First-principles data

We ran AM05 on AuTi4N3 (P6_3/mmc) and found that its density of states within about 0.4 eV of the Fermi level is 0.468 states/eV per atom. When Cd2Zn2Fr4Sb3As (Imm2) is calculated with DFT (PBEsol), the energy of mixing from Fr2ZnCdAs2 and Fr2ZnCdSb2 in the P-6m2 structure is 20.16 meV/atom. When a MoCrAs2(010) slab (Pmc2_1) (18.7 Å film) is calculated with HSEsol, the density of states within about 0.2 eV of the Fermi level is 0.413 states/eV per atom. We ran HSE06 hybrid DFT on CuMnBa4Si6 (Fmm2) (remark: not the ground state) and found that its density of states within about 0.4 eV of the Fermi level is 0.325 states/eV per atom, its spin polarisation near the Fermi level is -25.32 %, its largest spin moment on one atom is 4.357 μB and its energy of mixing from Ba2CuSi3 and Ba2MnSi3 in the Fmmm structure is 7.580 meV/atom. When CoSeBr (Pmmn) is calculated with r2SCAN+rVV10, the volume is 21 Å³/atom. We ran HSE06 hybrid DFT on a GaZnMg(010) slab (C2/m) (8.5 Å film) and found that its work function is 4.3 eV. When a two-dimensional (2D) nanosheet of PtSnTiS6 (R3) (2 layers) is calculated with HSEsol, the electron effective mass is 0.96 m_e. We ran HISS on a Sn3Cu2(0001) slab (R-3c) (5.2 Å film) and found that its work function is 4.0 eV. We ran r2SCAN meta-GGA on the (10-10) surface of La6IrSn2 (P-62m) (22.0 Å film) and found that its mean distance to the nearest neighbour is 3.147 Å, its distance between the film's outermost nuclei is 20.86 Å and its shortest distance between two atoms is 2.879 Å. When TiZrLaBaN5 (I4/mmm) is calculated with r2SCAN meta-GGA, the density of states within about 0.4 eV of the Fermi level is 0.527 states/eV per atom and the energy of mixing from BaLaTi2N5 and BaLaZr2N5 in the P4/mmm structure is 2.768 meV/atom. We ran PET-MAD-S 1.6 (machine-learned potential) on a MoNb5Ti2(100) slab (I4/mmm) (11.4 Å film) and found that its surface energy is 2.2 J/m2. When a BiCsSTe(11-20) slab (R3m) (10.9 Å film) is calculated with DFT (PBEsol), the electron affinity is 2.8 eV. We ran HSE06 hybrid DFT on a Ga-for-Sn substitution (9-fold site) in Sn4Ni2Ca3 (C2/m) (1 in 16) and found that its substitution energy is 0.0 eV. When a S-for-As substitution in Ga6P4AsSb (Pm) (1 in 4) is calculated with DFT (PBEsol) (remark: doubtful), the substitution energy is 0.1 eV. We ran TASK on neutral antisite Ge on the Au sublattice in Al4AuCaGe2 (R-3m) (32-atom cell) and found that its density of states within about 0.4 eV of the Fermi level is 0.083 states/eV per atom. When the (100) surface of SrIn5 (Cmmm) (9.4 Å film) is calculated with HSE06 hybrid DFT (remark: doubtful: it includes the strain energy of another functional's geometry), the surface energy is 0.5 J/m2. When a (001)-oriented film of Nb2Ta8Zr (about 7 Å thick (on the ordered crystal's own axes), with V for the outermost Ta) is calculated with DFT (PBEsol), the density of states within about 0.2 eV of the Fermi level is 1.345 states/eV per atom. When a neutral vacant Sb site in MnZr3Sc3Sb2 (P-62m) (27-atom cell) is calculated with PBEsol+DMFT, the largest lasting moment of a d shell in the paramagnet is 1.043 μB and the largest instantaneous moment of a d shell is 2.298 μB. We ran r2SCAN+D3(BJ) on Hf2STe3 (C2/m) and found that its mean spacing of the layers is 6.977 Å. When a two-dimensional (2D) nanosheet of MnCaCl6 (C2) (1 layer) is calculated with HSE06 hybrid DFT, the largest spin moment on one atom is 3.307 μB. We ran DFT-LDA on an AgNiMg2(110) slab (P4/mmm) (6.5 Å film) (remark: doubtful: it includes the strain energy of another functional's geometry) and found that its surface energy is 1.2 J/m2. When a SnNa4Se4(001) slab (P-42_1c) (14.5 Å film) is calculated with HSE06 hybrid DFT, the ionization potential is 6.3 eV. We ran r2SCAN+SOC on a neutral S vacancy (site 3 of 3) in BaCu2GeS3Se (P1) (32-atom cell, from the pure elements) (remark: doubtful: it includes the strain energy of another functional's geometry) and found that its formation energy is 1.8 eV. When a neutral interstitial C atom in HfNiP2 (P4/nmm) (32-atom cell) is calculated with r2SCAN meta-GGA, the largest shift of a host atom is 0.309 Å. We ran v2-sregTM on Au6Si (R-3) and found that its density of states within about 0.4 eV of the Fermi level is 0.282 states/eV per atom. When PtAs (P63/mmc) is calculated with r2SCAN+D3(BJ) (remark: doubtful: it includes the strain energy of another functional's geometry), the formation energy is -0.3 eV/atom. We ran DFT-LDA on a CrAuTe2(11-20) slab (R-3m) (9.9 Å film) and found that its magnetic moment is 0.8 μB/atom. We ran HSE12s on a (11-20)-oriented film of Ga2ZnPdSc4 (about 9 Å thick ({110} on the underlying cubic axes), with Sn for the outermost Ga) and found that its calculated band gap is 0.0 eV. We ran LMBJ on a Ge-for-O substitution (3-fold site) in monoclinic zirconia (1 in 16) and found that its calculated widest gap near the Fermi level is 2.041 eV and its calculated gap between filled and empty levels is 1.369 eV. As measured, undoped ZrO2 (P21/c) has a band gap of 5.5 eV. We ran DFT-LDA on pilsenite (Bi4Te3) and found that its calculated band gap is 0.0 eV. We ran HSE06 hybrid DFT on the (001) surface of ZnVO3 (P-1) (15.0 Å film) and found that its magnetic moment is 0.2 μB/atom. When a neutral Al vacancy in Zn3Ga3Al (R-3) (28-atom cell, from the pure elements) is calculated with SevenNet-0 (machine-learned potential), the formation energy is 0.1 eV.